Simulation summary

cubic Y3TlZnP4 (P-43m, no. 215), under 3 GPa pressure by HSE06@PBE -> calculated bandgap energy 1.2 eV
tetragonal TaTe4 (P4/mcc, no. 124), -3.6% (001) biaxial strain by r2SCAN meta-GGA -> calculated bandgap energy 0.0 eV; vs measured: unstrained TaTe4 (P4/mcc): band gap 0 eV (metallic, no gap)
tetragonal Fe2PdNi (P4/mmm, no. 123), +1.5% (001) biaxial strain by vdW-DF-C09 -> calculated bandgap energy 0.0 eV
monoclinic HfVS4 (C2/m, no. 12), magnetic moments reversed on every other (010) plane by HSEsol -> calculated bandgap energy 0.0 eV
Hf3ZrO8 (P1), +1% biaxial strain in the (001) plane by PBE0@PBE -> calculated bandgap energy 6.8 eV
tetragonal HfSnO4 (P-4m2, no. 115) by B3LYP -> calculated bandgap energy 3.4 eV
rhombohedral PbZnSeTe (R3m, no. 160), in the unit cell of CdZnSeTe by DFT-LDA -> calculated bandgap energy 0.0 eV
hexagonal MoNbN2 (P-6m2, no. 187), +2.25% [0001]/[11-20] shear strain by DFT (PBEsol) -> calculated bandgap energy 0.0 eV
Al3GaO6 (R3), +1% biaxial strain in the (0001) plane by HSE06@PBE -> calculated bandgap energy 6.4 eV; vs measured: Al3GaO6 (alloy, R-3c): band gap 7.88 eV (film, XPS energy-loss onset)
monoclinic HfNb5N6 (C2/m, no. 12), -1.5% uniaxial strain parallel to [100] by DFT (PBE) -> calculated bandgap energy 0.0 eV
orthorhombic In2O3 (Pbcn, no. 60) by HSE06@PBE -> calculated bandgap energy 2.4 eV; vs measured: In2O3 (cubic, Ia-3): band gap 2.6 eV (indirect, forbidden)
1T-HfS2 (P-3m1), +2% uniaxial strain along [11-20] by HSE06@PBE -> calculated bandgap energy 1.8 eV; vs measured: unstrained HfS2 (CdI2-type layered hexagonal, P-3m1): band gap 2.01 eV (single crystal, 300 K, optical absorption)
3R-MoS2 by DFT-LDA -> calculated bandgap energy 0.7 eV
trigonal Nb2VN3 (P-3m1, no. 164), under 3 GPa pressure by DFT (PBEsol) -> calculated bandgap energy 0.0 eV
HfO2 (P42/nmc), -0.5% uniaxial strain along [001] by DFT (PBE) -> calculated bandgap energy 4.7 eV; vs measured: unstrained HfO2 (monoclinic, P21/c): band gap 5.7 eV
trigonal TiSiC2 (P3m1, no. 156), +4.5% uniaxial strain parallel to [1-100] by GLLB-SC -> calculated bandgap energy 1.7 eV
InBN2 (P3m1) by PBE+D2 -> calculated bandgap energy 0.0 eV
rhombohedral ordered Sr0.5Ca0.5F2 (R-3m, no. 166) by HSE06@PBE -> calculated bandgap energy 9.1 eV
monoclinic ordered PbSe0.6Te0.4 (C2/m, no. 12) by r2SCAN0 -> calculated bandgap energy 1.7 eV
tetragonal HgInAlTe4 (I-4, no. 82), uniaxial strain ∥ [110]: +2.4%, transverse dimensions constant by DFT (PBEsol) -> calculated bandgap energy 0.9 eV
M'-YTaO4, -0.8% uniaxial strain parallel to [100] by DFT (PBE) -> calculated bandgap energy 4.0 eV; vs measured: YTaO4 (P2/c): optical gap 5.1 eV (at an unstated temperature, from absorption and luminescence, on a powder)
tetragonal HfGe3O8 (I4/mmm, no. 139) by HSEsol -> calculated bandgap energy 1.0 eV
rhombohedral GeGa2S4 (R-3m, no. 166) by WC -> calculated bandgap energy 0.0 eV
tetragonal BaTi2HfO6 (P4/mmm, no. 123), under 8 GPa pressure by revTPSS -> calculated bandgap energy 0.0 eV